α-ThSi2: calculated and measured properties

Lattice constant c. Experiment gives 14.35 Å (ThSi2 type), 14.38 Å (Si2Th type, tetragonal), 14.346 Å (α, ThSi2 type) and 14.375 Å (ThSi2 type (tI12)). Calculations give 14.37 Å with r2SCAN meta-GGA.

Superconducting temperature. Measurements give 3.16 K (α) and 3.2 K (ThSi2 type (tI12)). Calculations give 3 K with isotropic Eliashberg theory in PBEsol and 3.1 K with anisotropic Eliashberg theory in PBEsol.

Formation energy. Experiment gives -42 kcal/mol, or -0.607 eV/atom (formation enthalpy, Cc (tetragonal, α), 298 K), -167 kJ/mol, or -0.576 eV per atom (formation enthalpy, give or take 0.021, by direct synthesis calorimetry) and -166.8 kJ/mol, or -0.5763 eV/atom (formation enthalpy, 298 K, direct synthesis calorimetry). Calculations give -0.658 eV/atom with DFT-LDA, -0.676 eV/atom with DFT (PBEsol), -0.615 eV/atom with r²SCAN+SOC, -0.633 eV/atom with r²SCAN+rVV10, -0.615 eV/atom with PET-OMat-S (machine-learned potential), -0.614 eV/atom with r2SCAN meta-GGA and -0.612 eV/atom with DFT (PBE).